| Formula | Symmetry | Case | experiment | Functional | Remark | top zone-centre optical mode [cm^-1] |
|---|---|---|---|---|---|---|
| orthorhombic FeMn3B2 | Fmm2 | - | - | HSE06 | without LO-TO splitting | 649 |
| Ba3PtO4 | I4/mmm | +1% biaxial strain in the (001) plane | - | BEEF-vdW | without LO-TO splitting | 556 |
| rhombohedral Mg4OTe3 | R3m | - | - | MACE-MPA-0 (machine-learned potential) | without LO-TO splitting | 551 |
| MgCu2SnTe3Se | Cm | - | - | PET-OMat-S (machine-learned potential) | without LO-TO splitting | 266 |
| V2CO | P4/mmm | - | - | MACE-MPA-0 (machine-learned potential) | not the ground state; without LO-TO splitting | 447 |
| trigonal RbAu3Te2 | P-3m1 | - | - | LDA | doubtful: it relaxed to a cell whose proportions differ from the given one's by over 8%; without LO-TO splitting | 215 |
| Ag2InBSe4 | I-4 | - | - | r²SCAN | without LO-TO splitting | 530 |
| trigonal Sn2S2SeTe | P3m1 | -1% [1-100] uniaxial strain | - | r2SCAN+D3(BJ) | without LO-TO splitting | 318 |
| orthorhombic SrAuGa2Sn | Imm2 | - | - | PBEsol | without LO-TO splitting | 211 |
| orthorhombic SnSi7 | Amm2 | +2.25% [001] uniaxial strain | - | r²SCAN | without LO-TO splitting | 490 |
| trigonal TiCuAl4 | P3m1 | - | - | PBEsol | without LO-TO splitting | 314 |
| Zr3Nb3Ir2 | Pmm2 | - | - | PBEsol | without LO-TO splitting | 282 |
| monoclinic LiAuP2 | C2/m | - | - | PET-MAD-S 1.6 (machine-learned potential) | without LO-TO splitting | 469 |
| tetragonal SrMg2Bi2 | I4/mmm | (001) plane strained biaxially by +2%, remaining dimensions unchanged | - | PBEsol+D3 | without LO-TO splitting | 256 |
| 1T-SnS2 | - | shear strain of +0.75% between the [1-100] and [0001] directions | unstrained SnS2 (P-3m1): highest zone-centre phonon = 339 cm⁻¹ (single crystal, room-temperature far-infrared reflectivity) | r2SCAN+D3(BJ) | without LO-TO splitting | 345 |
| rhombohedral Hg2Zn5STe6 | R3m | - | - | r²SCAN | without LO-TO splitting | 308 |